Calculated properties

formula, space group, system, method, remark, result, experimental value
tetragonal AgW4, I4/m, -, BEEF-vdW, -, "near-Fermi-level density of states (DOS, window half-width ≈ 0.2 eV) 0.840 states/eV per atom", -
monoclinic VHf2ScC4, P2/m, ε_biax = -4.5% in the (010) plane, SevenNet-0 (machine-learned potential), -, strain energy 65.51 meV per atom; mean in-plane normal stress in the tension-positive convention -21.55 GPa, -
triclinic C16H10HgN4O2, P-1, at 1.5 GPa, r2SCAN+D3(BJ), -, unit-cell edge length a 4.519 Å; b 7.014 Å; lattice parameter c 10.67 Å; theoretical density 2.613 g/cm³; ⟨d_NN⟩ 1.196 Å; shortest C nearest-neighbour distance 1.080 Å, "C16H10HgN4O2 (P-1): a = 4.555, b = 7.537, c = 10.635 Å (single crystal, 85 K, single-crystal X-ray diffraction, on the paper's own axes)"
monoclinic Ni4Au3, C2/m, spins antiparallel between neighbouring (010) planes, DFT-r2SCAN, -, magnetic moment per atom 0.0 Bohr magnetons per atom, -
tetragonal VNbSe5, P4/nmm, -, PET-MAD-S 1.6 (machine-learned potential), -, volume 29 Å3/atom, -
PbSiC2, Pmm2, -, r2SCAN+rVV10, -, volume 16 Å3/atom, -
CuSbTe3, Cmc21, -, MACE-MPA-0 (machine-learned potential), -, volume 32 Å3/atom, -
monoclinic Pt2Rh3Co2, C2/m, -, PET-OMat-S (machine-learned potential), without LO-TO splitting, highest phonon wavenumber at q = 0 (without LO–TO splitting) 216 1/cm, -
tetragonal InRu2Y3, P4/mmm, -, DFT-PBEsol, -, volume 21 Å3/atom, -
tetragonal In3AgSb2Te2, P-4m2, -, DFT-PBEsol, -, volume 34 Å3/atom, -
cubic SbTe, Fm-3m, -, v2-sregTM, -, "near-Fermi-level density of states (DOS, window half-width ≈ 0.2 eV) 0.660 states/eV per atom; average Fermi velocity 13.21 10⁵ m/s", -
Mg4SnSiO8, P3m1, -, DFT-HSE06, -, strong-absorption onset (α = 10 μm⁻¹) 5.602 eV; reflectance R at λ = 589 nm 6.452 %; real part of the complex refractive index at 589 nm 1.681; 589 nm extinction coefficient 0.000; real part of the complex refractive index at 193 nm 1.937; 193 nm extinction coefficient 0.342, -
tetragonal Al3Cr4Hf, P4/mmm, with the lattice vectors of TaCr4Al3, rVV10, -, magnetic moment per atom 1.1 Bohr magnetons per atom, -
C5H4N2O3Te2, P-1, -, rVV10, doubtful: the cell isn't fully relaxed, bulk modulus K 17 GPa, -
WIr3Co2, C2/m, -0.75% uniaxial strain along [001], PBEsol+DMFT, -, long-time d-shell moment in the paramagnet (maximum over sites) 0.458 μB; largest instantaneous d-shell magnetic moment 1.542 μB; mass enhancement m*/m 1.448, -
ZnHg3Se2Te2, Cmm2, -, DFT-PBEsol, -, formation energy per atom -0.2 eV atom⁻¹, -
rhombohedral Te2As2Se, R-3m, -, r2SCAN+D3(BJ), -, electron effective mass 0.10 mₑ, -
Si3H10Cl2N2O4, P-1, -, rVV10, doubtful, direction-averaged hole mass m_h (harmonic mean) 3.993 mₑ, -
Ta2N, P-31m, +2.4% uniaxial strain along [1-100], PET-MAD-S 1.6 (machine-learned potential), -, volume 13 Å3/atom, -
orthorhombic FeCaSi2, Cmcm, at 10 GPa, MACE-MPA-0 (machine-learned potential), -, volume 16 Å3/atom, -
rhombohedral Al2Mg3S5Se, R3, -, SevenNet-l3i5 (machine-learned potential), without LO-TO splitting, highest phonon wavenumber at q = 0 (without LO–TO splitting) 421 1/cm, -
orthorhombic In4AgNi7, Imm2, at 5 GPa, DFT-PBEsol, -, calculated energy gap 0.0 eV, -
orthorhombic HgZn3Pt4Zr8, Immm, -, DFT-PBEsol, -, volume 18 Å3/atom, -
orthorhombic C8O4Te2, Pnnm, "biaxially strained by +3% in the (001) plane, cell otherwise fixed", HSE06+D3, -, calculated lowest direct bandgap 1.775 eV, -